Simulation summary

Within HSE06 hybrid DFT, ScZrO [P4/nmm, tetragonal] is found to have an elastic constant C33 of 166.6 GPa, an elastic constant C44 of 76.55 GPa, a Poisson's ratio (Hill average) of 0.274, a longitudinal speed of sound in a polycrystal of 6.418 km/s, a transverse speed of sound in a polycrystal of 3.583 km/s and an elastic Debye temperature of 479.6 K.
Within PET-OMat-S (machine-learned potential), GaAl5N3P3 [P3m1] is found to have a formation energy of -0.69 eV per atom.
pseudocubic Si3P4 [P-43m] was studied in DFT (PBEsol) (remark: doubtful: the gap is so narrow that the bands may be crossed or inverted), where its calculated smallest direct gap equals 0.374 eV.
CsRb2ReO4 [I-4] was studied in HLE17, where its calculated smallest direct gap equals 2.093 eV.
B2 MnPd [Pm3̄m, cubic] was studied in PBEsol+DMFT (remark: not the ground state), where its largest lasting moment of a d shell in the paramagnet equals 3.980 μB and its largest instantaneous moment of a d shell equals 4.056 μB.
Measurements on unstrained HgS (P3221) find a volume of 23.55 Å³/atom (diffraction). cinnabar (HgS) [P3221] (+0.75% uniaxial strain along [0001]) was studied in r2SCAN+D3(BJ), where its volume equals 24.2 Å³ per atom.
Within r2SCAN+D3(BJ), Ge3H12GaN [R3m] (remark: doubtful) is found to have an electron effective mass of 1.35 electron masses.
As measured, unstrained AlAs (F-43m) has a volume of 22.67 Å³/atom (diffraction). NiAs-type AlAs [P63/mmc] (-1.2% biaxial strain in the (0001) plane) was studied in HSE06 hybrid DFT, where its volume equals 17.7 Å³ per atom.
Within r2SCAN meta-GGA, MgHg2Te3 [Cmc21] is found to have a hole mass (harmonic mean over directions) of 0.195 m_e.
ordered Zn₀.₂₅Hg₀.₇₅S [R3m, rhombohedral] was studied in BEEF-vdW, where its formation energy equals -0.23 eV per atom.
FeZn₅ [R32, rhombohedral] was studied in PBEsol+SOC (remark: not the ground state), where its magnetic moment equals 0.29 μB per atom.
Within HSE06 hybrid DFT, ScPdAg [Cmcm] (remark: without LO-TO splitting) is found to have a highest zone-center phonon of 240 cm⁻¹.
wurtzite-derived Mg₂PN₃ was studied in DFT-LDA, where its mean electronic relative permittivity equals 4.202 and its long-wavelength refractive index (mean over directions) equals 2.050.
ZrNi₆Al [P4/mmm, tetragonal] (+3% biaxial strain in the (110) plane) was studied in EAM (force field), where its volume equals 13.0 Å³ per atom.
Rb₃BAs₂ [C2/c, monoclinic] (+5.4% shear strain between [001] and [010]) was studied in HSE06 hybrid DFT, where its calculated band gap equals 2.02 eV.
Within mBEEF, CsTlInNbTe4 [I222] (remark: doubtful) is found to have a hole mass (harmonic mean over directions) of 0.791 m_e.
CoCuAl₂ [Pmc2₁, orthorhombic] was studied in HISS (remark: doubtful), where its calculated band gap equals 0.00 eV.
ordered Zr₀.₇₅Ti₀.₂₅O₂ [P4̄3m, cubic] (-0.8% biaxial strain in the (001) plane) was studied in rigid-ion Morse (force field), where its volume equals 10.9 Å³ per atom.
L10 IrMn [P4/mmm, tetragonal] (+1.5% uniaxial strain along [001]) was studied in SevenNet-l3i5 (machine-learned potential), where its highest zone-centre vibration of the computed cell equals 195.1 cm⁻¹, its energy relative to the unstrained cell equals 2.004 meV/atom and its uniaxial stress, positive in tension equals 3.268 GPa.
Zr3Pt2RhZn3 [P-62m] was studied in PET-OMAD-S (machine-learned potential), where its formation energy equals -0.78 eV per atom.
Within CHGNet 0.3.0 (machine-learned potential), Al₂In₂PAs₃ [C2/m, monoclinic] (+3.6% biaxial strain in the (001) plane) is found to have a volume of 22.1 Å³ per atom.
CsAlSi [P63/mmc] was studied in r2SCAN meta-GGA (remark: doubtful: the gap is so narrow that the bands may be inverted), where its electron effective mass equals 0.18 electron masses.
SnGe2As3 [Cm] was studied in MACE-MPA-0+D3(BJ) (machine-learned potential), where its shear modulus (Hill average) equals 20.16 GPa, its Young's modulus (Hill average) equals 51.82 GPa, its highest zone-centre vibration of the computed cell equals 269.2 cm⁻¹, its energy of mixing from GeAs and SnAs in the C2/m structure equals 15.43 meV/atom and its Poisson's ratio (Hill average) equals 0.285.
Within HSE06 hybrid DFT, trigonal BaSi₂ is found to have a density of states within about 0.2 eV of the Fermi level of 0.225 states/eV per atom and a mean Fermi velocity of 6.258 10⁵ m/s.
NbMoCu₂Al₄ [P4̄m2, tetragonal] was studied in HSE12s, where its density of states within about 0.2 eV of the Fermi level equals 0.427 states/eV per atom.
Within r2SCAN meta-GGA, YCo4Ga [F-43m] (-3% uniaxial strain along [001]) is found to have a calculated band gap of 0.00 eV.
Within r2SCAN+D3(BJ), RbGaC₂O₆ [R3̄, rhombohedral] (remark: doubtful) is found to have a hole mass (harmonic mean over directions) of 4.304 m_e.
RbYIn₂F₆ [R3, rhombohedral] was studied in DFT (PBEsol), where its lowest optical phonon at the zone centre (negative if imaginary) equals 40.05 cm⁻¹.
VCr₃ [Immm, orthorhombic] was studied in DFT (PBEsol), where its volume equals 11.5 Å³ per atom.
Within HSE06 hybrid DFT, Al₄GeHfO₁₀ [Amm2, orthorhombic] is found to have a volume of 10.4 Å³ per atom.
BaGeAs₂O₈ [C2/m, monoclinic] (-3% biaxial strain in the (001) plane, other dimensions held) was studied in evGW@r2SCAN, where its calculated smallest direct gap equals 6.982 eV.
Measurements on Pd3Sn (Pm-3m) find a volume of 15.71 Å³/atom (diffraction). Pd₃Sn [Pmmn, orthorhombic] was studied in HSE06 hybrid DFT, where its volume equals 15.9 Å³ per atom.